Calculated properties

MACE-MPA-0 (machine-learned potential) predicts that Pb<sub>2</sub>TiSnO<sub>6</sub> (Pmm2, No. 25) (-1% equibiaxial strain in (100)) has an elastic strain energy of 1.602 meV/atom and an average in-plane stress (tensile positive) of -1.929 GPa. PBE+D3(BJ) gives ordered Mg<sub>0.5</sub>Hg<sub>0.5</sub>Se (R3m, No. 160) (P = 4.5 GPa) (remark: doubtful: the cell isn't fully relaxed) a volume of 25.9 Å³ per atom. Experiment gives BN (F-43m) a volume of 5.91 Å³/atom (diffraction). rev-vdW-DF2 gives BN (boron nitride) (P-6m2, No. 187) a volume of 8.8 Å³ per atom. r2SCAN predicts that Cr2Ga (I4/mmm) (on the lattice of Cr2Al) has a mean NN distance of 2.438 Å and a mean Ga-site bond distance (CN = 14) of 2.715 Å. RPBE gives HfWO<sub>5</sub> (Pmn2<sub>1</sub>, No. 31) (-0.5% axial strain in the [100] direction) a calculated band gap of 1.04 eV. Experimentally, GaS (P63/mmc) has a band gap of 2.59 eV (beta polytype, hexagonal, 77 K). GW (G0W0 from PBE) predicts that beta-gallium monosulfide (P6<sub>3</sub>/mmc, No. 194) has a calculated band gap of 2.38 eV. PBE predicts that ZrWN<sub>2</sub> (R-3m, No. 166) has a volume of 11.1 Å³ per atom. PBE gives InAu<sub>2</sub>Sb (P-6m2, No. 187) (at the lattice parameters of InCu<sub>2</sub>Sb) an in-plane ρλ product of 12.27 10⁻¹⁶ Ω m² and a ρ<sub>0λ</sub> along c of 16.32 10⁻¹⁶ Ω m².